formula	symmetry	case	method	remark	result	lab value
W	No. 227	+0.75% biaxial strain in the (001) plane	PET-OMat-S (machine-learned potential)	-	energy difference ΔE with respect to the unstrained lattice 1.464 meV per atom; half-trace of the in-plane stress tensor (compression negative) 1.800 GPa	-
InHfZr₂N₄	No. 10	-	DFT-PBEsol	-	mass density 9.253 g/cm³; average nearest-neighbour interatomic distance 2.269 angstrom; cell length a 5.598 angstrom; length of lattice vector b 3.209 angstrom; lattice constant c 5.641 angstrom; angle between the a and c axes of the conventional cell 109.6 deg	-
HfS₃	No. 63	+1% biaxial strain in the (010) plane	HSE06+D3	-	cell length a 5.126 angstrom; length of lattice vector b 18.38 angstrom; lattice constant c 3.614 angstrom; mass density 5.360 g/cm³; average nearest-neighbour interatomic distance 2.316 angstrom; min. S–1NN distance 2.058 angstrom	unstrained HfS3 (P21/m): density 5.7 g/cm³
AuPd₂AgSn₂	No. 156	-	DFT-HSE06	-	V/N 18.0 A^3/atom	-
VAu2	Cmcm	-	DFT-r2SCAN	-	maximum local spin moment 2.143 μ_B	-
Sr₂SnMg₂Se₅	No. 107	-	DFT-r2SCAN	-	hole conductivity effective mass (directional harmonic mean) 0.194 mₑ	-
In₃TeSeS₂	No. 1	-	DFT-r2SCAN	-	mass density 5.751 g/cm³; average nearest-neighbour interatomic distance 2.707 angstrom	-
Ba₂PdS	No. 123	-	DFT-PBEsol	-	relative energy vs. R3̄m ordering -19.98 meV per atom	-
TiW2CrN2	P4mm	-	DFT-r2SCAN	-	formation energy -0.68 eV atom⁻¹	-
La2BiTe	Cmme	+1.5% biaxial strain in the (001) plane	DFT-PBEsol	-	average DOS within approximately ±0.4 eV of the Fermi level 0.538 states/eV per atom; energy difference ΔE with respect to the unstrained lattice 4.643 meV per atom; half-trace of the in-plane stress tensor (compression negative) 1.423 GPa	-
MgPd5Al4	P4/mmm	-	PET-OMAD-S (machine-learned potential)	-	formation energy -0.87 eV atom⁻¹	-
TaMo₂	No. 227	-	DFT-r2SCAN	-	average DOS within approximately ±0.2 eV of the Fermi level 0.934 states/eV per atom; G_H 57.58 GPa; Hill-averaged Young's modulus 160.3 GPa; elastic modulus C11 299.4 GPa; elastic modulus C12 220.4 GPa; elastic modulus C44 74.16 GPa	-
RuNiCu	No. 44	at 5 GPa	rev-vdW-DF2	-	average DOS within approximately ±0.2 eV of the Fermi level 1.501 states/eV per atom; mean magnitude of the group velocity on the Fermi surface 2.059 10⁵ m/s	-
Ga₇P₂As₃Sb₂	No. 8	-	r2SCAN+rVV10	-	hole conductivity effective mass (directional harmonic mean) 0.222 mₑ; median energy of optical excitations 4.084 eV	-
TeS	No. 186	-	PET-MAD-S 1.6 (machine-learned potential)	-	V/N 38.9 A^3/atom	-
Hf₂NbTe₆	No. 162	P-31m order with 67% unlike pairs	r2SCAN+D3(BJ)	-	V/N 29.0 A^3/atom	-
Ba₄SbTe₂I	No. 67	-	DFT-r2SCAN	doubtful	hole conductivity effective mass (directional harmonic mean) 0.461 mₑ	-
Ba₃SrPd₄Te₄	No. 5	+1.5% biaxial strain in the (010) plane	DFT-HSE06	-	computed E_gap 0.69 eV	-
SO₂	No. 41	at 0.5 GPa	r2SCAN+D3(BJ)	-	V/N 16.3 A^3/atom	SO2 (Aea2) at ambient pressure: volume 18.45 Å³/atom (143 K, diffraction)
Pd4Cu3Sn2	C2/m	-	HISS	-	average DOS within approximately ±0.2 eV of the Fermi level 0.206 states/eV per atom	-
InAl3PAs3	Pmm2	-	DFT-r2SCAN	-	formation energy -0.58 eV atom⁻¹	-
Cu₂CdSnSe₃Te	No. 40	-	PET-OMAD-S (machine-learned potential)	-	G_H 18.50 GPa; Hill-averaged Young's modulus 49.93 GPa; frequency of the highest optical mode at Γ in the computed cell 217.3 cm^-1; relative energy vs. Cm ordering 6.817 meV per atom; Poisson's ratio (Voigt–Reuss–Hill average) 0.350; longitudinal wave velocity of the polycrystalline aggregate 3.675 km/s	-
Al₂Ga₃N₃As₂	No. 5	+3% biaxial strain in the (001) plane, other dimensions held	HSE12	-	computed E_g (direct) 1.986 eV	-
Ga₈TeSe₄S₃	No. 156	-2.4% biaxial strain in the (0001) plane	rev-vdW-DF2	-	V/N 23.6 A^3/atom	-